MACE-MPA-0 (machine-learned potential) run on intermetallic VNi5 (Cmmm), neutral vacancy on the vanadium sublattice (v_V), 36-atom cell, Ni-rich finished: E_f = 1.6 eV
PET-OMat-S (machine-learned potential) run on intermetallic Ta2NbW3 (Cmmm), neutral antisite tungsten on the tantalum sublattice (W_Ta) (site 2 of 3), 36-atom cell, from the pure elements finished: E_f = 0.0 eV
r2SCAN run on InPd4Bi2Sb (Imm2) finished: incompressibility = 104 GPa
rev-vdW-DF2 run on Ag2F4RuS2 (C2/m) finished: electronic DOS in a window of about ±0.4 eV centered on the Fermi energy = 0.385 states/eV per atom, spin polarisation near the Fermi level = -41.91 %, largest on-site spin moment = 0.997 μB
r²SCAN+D3(BJ) run on H3LiO2 (C2/m), neutral vacancy on the hydrogen sublattice (V_H) (site 2 of 2), 48-atom cell (remark: doubtful: two programs disagree under rVV10) finished: largest on-site spin moment = 0.306 μB
PET-OMAD-S (machine-learned potential) run on ordered InSe0.25S0.75, ultrathin sheet (remark: doubtful: the cell and its end members may not have kept one structure) finished: mixing energy relative to isostructural InSe and InS sheets = 2.557 meV/atom
HSE06 run on magnesium platinum palladium germanide (Mg4PtPdGe2) (P-6m2), (11-20) slab, 8.8 Å film (remark: doubtful: it includes the strain energy of another functional's geometry) finished: specific surface energy = 0.9 J/m2
PET-OMat-S (machine-learned potential) run on GeNi3PdPtSi3 (Pm) finished: shear modulus (VRH average) = 34.81 GPa, polycrystalline Young's modulus (Hill) = 97.32 GPa, ω_max(Γ) of the simulation cell = 365.9 cm-1, ΔE_mix vs. Amm2 Pd2Ni3GeSi3 and Amm2 Pt2Ni3GeSi3 = -3.481 meV/atom, Hill-averaged Poisson ratio = 0.398, longitudinal acoustic velocity (polycrystalline average) = 4.827 km/s
MS-B86bl run on intermetallic MoPt3 (Pmmm), (110) slab, 9.0 Å film finished: work function Φ = 5.3 eV
BEEF-vdW run on IrSi (P21/c), (010) surface, 20.5 Å film finished: work function Φ = 4.9 eV [expt.: IrSi (Pnma): work function = 5.08 eV (photoemission in UHV)]
WC run on barium magnesium phosphide (Ba2MgP2) (Cmc21), (100) slab, 8.9 Å film finished: theoretical E_g (direct) = 0.856 eV
r2SCAN run on intermetallic Fe8Sn (I4/mmm), (100) slab, 11.3 Å film (remark: doubtful) finished: specific surface energy = 2.1 J/m2
HSEsol run on scandium copper silicide (Sc2CuSi3) (Fmmm), lutetium substituting for scandium (Lu_Sc) (next to 2 Cu and 10 Si), 1 in 12 finished: electronic DOS in a window of about ±0.4 eV centered on the Fermi energy = 0.257 states/eV per atom
PBEsol run on Rh4NiSi2 (R-3m), (0001) surface, 13.1 Å film finished: theoretical energy band gap = 0.0 eV
PBEsol run on Pd3Sn4 (C2/m) finished: V/N = 21 Å3/atom
r²SCAN+D3(BJ)-ATM run on sulphotsumoite (Bi3STe2), cadmium substituting for bismuth (Cd_Bi) (next to 3 Bi), 1 in 18 (remark: doubtful: the moment doesn't fit the electron count, so bands are partly filled on this k-mesh) finished: total spin magnetic moment of the cell = 0.556 μB, largest on-site spin moment = 0.073 μB
optPBE-vdW run on intermetallic RhPt3In, thin film exposing the (001) face, about 8 Å thick ({110} on the underlying tetragonal axes), with Ga for the outermost In finished: electronic DOS in a window of about ±0.2 eV centered on the Fermi energy = 1.131 states/eV per atom
r²SCAN+SOC run on Al2In2N3P (Pm), neutral antisite indium on the aluminum sublattice (In_Al) (site 2 of 4), 32-atom cell, from the pure elements (remark: doubtful: it includes the strain energy of another functional's geometry) finished: E_f = 2.8 eV
r2SCAN run on platinum copper arsenide (Pt6Cu5As) (Immm), neutral antisite platinum on the copper sublattice (Pt_Cu) (site 1 of 3), 36-atom cell finished: mean outward displacement of first-shell atoms from the defect site = 0.031 angstrom, largest displacement magnitude among host-lattice atoms = 0.058 angstrom
PBEsol run on palladium vanadium sulfide (Pd3V2S8), ultrathin sheet finished: VBM depth below vacuum = 6.9 eV
r2SCAN run on ordered PtS0.75Se1.25 (Pm), ultrathin sheet, 2 layers (remark: doubtful) finished: conduction band minimum below the vacuum level = 4.6 eV
HSE06 run on intermetallic Ta5W4Al (P4/mmm), (110) slab, 4.6 Å film finished: theoretical energy band gap = 0.0 eV
r2SCAN run on Ge3NZr5 (P63/mcm) finished: electronic DOS in a window of about ±0.4 eV centered on the Fermi energy = 0.430 states/eV per atom
HSE06 run on Tl2ReCl6 (Fm-3m), Zn substituting for Tl, 1 in 8 (remark: not the ground state; doubtful: it includes the strain energy of another functional's geometry) finished: substitution energy E_sub = 2.5 eV